Task: estimate the MS0 result for the (100) surface of Ba2AgSbO6 (space group #87) (5.6 Å thin film) (remark: doubtful: it includes the strain energy of another functional's geometry).
Answer: E_surf 0.88 J/m^2

Q: What does PBEsol give for a free-standing 2D crystal of indium chromium sulfide (InCrS3) (remark: doubtful: this method may have relaxed the cell to another structure than the given one)?
A: The E_vac − E_VBM is 5.98 eV.

Task: estimate the HSE06 result for the (110) surface of intermetallic TaW2Mo (space group #216) (11.2 Å thin film) (remark: doubtful: it includes the strain energy of another functional's geometry).
Answer: E_surf 3.45 J/m^2

Q: What does PET-OMat-S (machine-learned potential) give for Li (space group #229)?
A: The mean atomic volume is 20.2 Å^3/atom.
In the lab, Li (Im-3m) shows a volume of 21.05 Å³/atom (20 K, diffraction).

Task: estimate the HSE12 result for a sheet of HfMo2O8.
Answer: computed maximum gap around the Fermi energy 5.314 eV and computed highest occupied to lowest unoccupied eigenvalue gap 5.314 eV

Task: estimate the r2SCAN result for a Lu-for-Ca substitution in calcium zinc oxide (CaZnO2) (space group #62) (1/8 substitution).
Answer: a 5.588 Å, lattice parameter b 3.190 Å, c lattice constant 10.71 Å, average distance from the dopant site to its 7 nearest neighbors 2.335 Å and ΔV_atom/V_atom 0.418 %

Task: estimate the r2SCAN+D3(BJ) result for a free-standing 2D crystal of NbMoS2Se2 (space group #8) (layer count 2).
Answer: cleaving energy 0.53 J/m^2

Task: estimate the WC result for the (110) surface of ZrPdIn2 (space group Cmcm) (8.1 Å film).
Answer: near-Fermi-level density of states (DOS, window half-width ≈ 0.2 eV) 0.565 states/eV per atom

Task: estimate the r2SCAN result for a Si-for-Ge substitution in Sr3GeO (space group #74) (1/8 substitution).
Answer: energy of substitution 0.55 eV

Task: estimate the optB88-vdW result for a Pb-for-Al substitution in intermetallic LaYAl2 (space group #123) (1/16 substitution).
Answer: near-Fermi-level density of states (DOS, window half-width ≈ 0.4 eV) 0.522 states/eV per atom

Task: estimate the LDA result for a Sn-for-As substitution (site 6 of 6) in In2Ga2PAs3 (space group #6) (1/12 substitution) (remark: doubtful: it includes the strain energy of another functional's geometry).
Answer: energy of substitution 1.27 eV

Q: What does r2SCAN give for a Li-for-Ga substitution in MAX-phase Ta2GaC (1/8 substitution)?
A: The energy of substitution is 1.16 eV.